First-principles data

WC predicts that K2SnO3 in Pnma has a theoretical energy gap of 2.29 eV. WC predicts that a nanosheet of BiSbSe2Te in R3m (3 layers) has a theoretical energy gap of 0.44 eV. When bulk BiSbSe2Te (tetradymite solid solution, R-3m) is measured, the band gap is 0.3 eV (77 K, scanning tunneling spectroscopy).